Simulation summary

Mg3ZnCd2S3Se3 (Cm, monoclinic), +3% axial strain in the [010] direction | PBEsol | theoretical band gap 1.5 eV
Al3GaO6 (Cm, monoclinic) | HSE06@PBE | theoretical band gap 5.7 eV; vs lab value: Al3GaO6 (alloy, R-3c): band gap 7.88 eV (film, XPS energy-loss onset)
Ti2Mo2CN3 (Imm2, orthorhombic) | PBEsol | theoretical band gap 0.0 eV
IrGa (Pm-3m, cubic), keeping the CoGa lattice | r2SCAN | theoretical band gap 0.0 eV
GeSi2O6 (C2/c, monoclinic) | r2SCAN | theoretical band gap 4.5 eV
Ba2ZrTiO6 (I4/mmm, tetragonal), keeping the Sr2ZrTiO6 lattice | HSE06 | theoretical band gap 4.0 eV; vs lab value: unstrained Ba2ZrTiO6 (alloy, Pm-3m): band gap 3.3 eV (diffuse reflectance)
BaTiO3 (C2221, orthorhombic), uniaxially strained by +1.5% along [001], zero transverse strain | WC | theoretical band gap 2.2 eV; vs lab value: BaTiO3 (P4mm): band gap 3.3 eV (n-type)
NiZn (P4/mmm, tetragonal), keeping the PdZn lattice | PBE | theoretical band gap 0.0 eV
FeScO3 (R32, rhombohedral), keeping the FeGaO3 lattice | PBEsol0 | theoretical band gap 4.7 eV
B3AlIn2N6 (P31m) | PBE0 | theoretical band gap 3.9 eV
Ba2SnZrO6 (P4/mmm) | PBEsol | theoretical band gap 2.4 eV; vs lab value: BaZr0.5Sn0.5O3 (alloy, Pm-3m): band gap 4.2 eV (UV-vis diffuse reflectance at room temperature)
hexagonal InGaO3 (P63/mmc) | HSE03 | theoretical band gap 3.0 eV; vs lab value: InGaO3 (β-Ga2O3 type, C2/m): band gap 3.3 eV (approximate)